DFT results

Task: estimate the PBEsol ΔSCF, scaled to measurement result for SrIF (strontium fluoroiodide) (P4/nmm, no. 129).
Answer: first 4f-to-5d absorption energy E_abs of Ce(III) 3.75 eV and Ce³⁺ 5d–4f emission energy 3.60 eV

Q: What does PBEsol ΔSCF, scaled to measurement give for NaSrPO₄ (C2/m, no. 12)?
A: The first 4f-to-5d absorption energy E_abs of Ce(III) is 3.86 eV.

Task: estimate the PBEsol ΔSCF, scaled to measurement result for cubic yttrium oxyfluoride (F-43m, no. 216).
Answer: first 4f-to-5d absorption energy E_abs of Ce(III) 3.53 eV and Ce³⁺ 5d–4f emission energy 3.39 eV

Q: What does PBEsol ΔSCF, scaled to measurement give for BaSrP₂O₇ (Cmc2₁, no. 36)?
A: The first 4f-to-5d absorption energy E_abs of Ce(III) is 3.90 eV and the Ce³⁺ 5d–4f emission energy is 3.60 eV.

Q: What does PBEsol ΔSCF, scaled to measurement give for CaP₂O₄F₄ (C2/c, no. 15)?
A: The first 4f-to-5d absorption energy E_abs of Ce(III) is 4.27 eV and the Ce³⁺ 5d–4f emission energy is 4.02 eV.

Task: estimate the PBEsol ΔSCF, scaled to measurement result for beta-strontium bromide.
Answer: first 4f-to-5d absorption energy E_abs of Ce(III) 3.63 eV and Ce³⁺ 5d–4f emission energy 3.51 eV